DFT results

Crystal	Symmetry	Case	experiment	Theory	Remark	Highest phonon wavenumber at q = 0 (without LO–TO splitting) [cm⁻¹]
In2Al2P3As	P-4m2	-	-	PET-OMAD-S (machine-learned potential)	without LO-TO splitting	412
In4GaAs3Sb2	R3m	+1.5% biaxial strain in the (11-20) plane	-	PET-OMAD-S (machine-learned potential)	without LO-TO splitting	212
CoPS	Pmn21	+1% uniaxial strain along [100]	-	PET-OMat-S (machine-learned potential)	without LO-TO splitting	444
BeS	P-3m1	on the lattice of BeSe	-	SevenNet-l3i5+D3(BJ) (machine-learned potential)	without LO-TO splitting	573
Ba2AuSb	R-3m	-	-	DFT (r2SCAN)	without LO-TO splitting	98
Li2CaBr4	C2/m	-	-	DFT (r2SCAN)	without LO-TO splitting	354
Sr2MnO2Cl2	I4/mmm	-	-	DFT-PBEsol	without LO-TO splitting	510
trigonal Se	P3121	+1.5% uniaxial strain along [1-100], other dimensions held	unstrained Se (chain-structured selenium, P3121): highest zone-centre phonon = 236 cm⁻¹ (powder, Raman spectroscopy)	MACE-MPA-0+D3(BJ) (machine-learned potential)	without LO-TO splitting	208
alpha-BeSO4	-	-	-	DFT-PBEsol	without LO-TO splitting	1114
AgSnGaF6	P312	at 5 GPa	-	DFT-PBEsol	without LO-TO splitting	517
CdZn4O5	R3m	+3% biaxial strain in the (0001) plane	-	DFT (r2SCAN)	without LO-TO splitting	559
RaSrSTe	R3m	+2% uniaxial strain along [0001]	-	DFT (r2SCAN)	without LO-TO splitting	178
CsTlSiCl5Br	Imm2	on the lattice of CsTlGeCl5Br	-	DFT-PBEsol	without LO-TO splitting	412
In2Al3P4As	R3m	-	-	DFT-PBEsol	without LO-TO splitting	435
AgCu2SbTe4	I-42m	-0.75% biaxial strain in the (110) plane	-	DFT (r2SCAN)	without LO-TO splitting	175
Ca4Zr3O10	I4/mmm	-	-	MACE-MPA-0 (machine-learned potential)	without LO-TO splitting	793